HSE06, as a correction to r2SCAN+rVV10 predicts that a (010) slab of bismite (bismuth oxide) has a HSE06 ionization potential of 5.58 eV and an electron affinity χ of the lowest-energy surface calculated with HSE06 of 2.31 eV.

HSE06 gives tetragonal BaCuSeF (P4/nmm, No. 129) a calculated VBM–CBM gap of 2.53 eV. Experimentally, it has a band gap of 3.0 eV (optical measurement).